Simulation summary

According to DFT (PBE), BaLaCu2O4 (space group I-42m, tetragonal) has a volume of 15 Å³/atom.
At the r2SCAN+U level, Li5Fe3Al2O10 (space group Pm, monoclinic) shows a volume of 11 Å³/atom.
According to DFT (PBE), Ti4PtCd (space group P4/mmm, tetragonal) has a volume of 17 Å³/atom.
At the DFT (r2SCAN) level, CaCoNi4 (space group P6/mmm) shows a volume of 14 Å³/atom.
At the DFT (r2SCAN) level, Cs3CuOTe (space group P21/m, monoclinic) shows a volume of 39 Å³/atom.
At the DFT (r2SCAN) level, BaPd3Pb2 (space group P6/mmm, hexagonal) (NSP calculation) shows a volume of 24 Å³/atom.
At the HSEsol level, Al4AsP3 (space group Pm) shows a volume of 21 Å³/atom.
At the DFT (PBE) level, Rb3Ca2H7 (space group I4/mmm, tetragonal) shows a volume of 20 Å³/atom.
At the DFT (r2SCAN) level, K2Ti2Sb2O (space group I4/mmm, tetragonal) shows a volume of 24 Å³/atom.
According to DFT (r2SCAN), Ti2Ta3C3N2 (space group I4/mmm, tetragonal) has a volume of 11 Å³/atom.
According to r2SCAN+rVV10, KTlTe2 (space group I-4, tetragonal) has a volume of 34 Å³/atom.
According to DFT (r2SCAN), RuBeP (space group F-43m) has a volume of 13 Å³/atom.
According to hybrid DFT (HSE06), Dion–Jacobson RbCa2Nb3O10 has a volume of 14 Å³/atom. Measurements on RbCa2Nb3O10 (P4/mmm) find a volume of 13.88 Å³/atom (298 K, diffraction).
According to DFT (r2SCAN), Mg2TcO4 (space group Imm2, orthorhombic) has a volume of 11 Å³/atom.
At the DFT (r2SCAN) level, LaMoN3 (space group R-3c, rhombohedral) (NSP calculation) shows a volume of 13 Å³/atom.
According to DFT (r2SCAN), MnTi2O4 (space group Fd-3m) has a volume of 11 Å³/atom.
At the DFT (r2SCAN) level, SrBiF7 (space group P21, monoclinic) shows a volume of 17 Å³/atom.
At the hybrid DFT (HSE06) level, KBaBiTeO6 (space group P4/nmm, tetragonal) shows a volume of 15 Å³/atom.
At the DFT (r2SCAN) level, PrZnGa (space group P-6m2) shows a volume of 22 Å³/atom.
According to r2SCAN+rVV10, NiMn2Se4 (space group C2/m, monoclinic) has a volume of 19 Å³/atom.
At the DFT (PBE) level, CaCu3V4O12 (space group Im-3) shows a volume of 10 Å³/atom. Experiment gives it a volume of 9.66 Å³/atom (diffraction).
At the r2SCANh level, Sr3PbH2 (space group Cmcm, orthorhombic) shows a volume of 27 Å³/atom.
According to r2SCAN+rVV10, KGeCl3 (space group P213) has a volume of 31 Å³/atom.
According to DFT (PBE), sulvanite-type Cu3TaSe4 has a volume of 24 Å³/atom.